First-principles data

| Compound | Space group | Method | Bulk modulus [GPa] | measured |
|---|---|---|---|---|
| AuSnSb2 | #65 | PET-OMat-S (machine-learned potential) | 54 | - |
| Ra2SH2 | #139 | vdW-DF2 | 33 | - |
| MnPtCuAl | #216 | GGA-PBEsol | 167 | - |
| V2Pd3 | #139 | GGA-PBEsol | 216 | - |
| Zn8Se4TeS3 | R3m | Stillinger-Weber (force field) | 77 | - |
| RbGeSbBr6 | #149 | GGA-PBEsol | 11 | - |
| Sn2Si5C4Ge3 | Cm | PET-OMat-S (machine-learned potential) | 110 | - |
| SrCO3 (strontium carbonate) | #11 | GGA-PBEsol | 62 | SrCO3 (Pnma): bulk modulus = 64 GPa (Brillouin scattering) |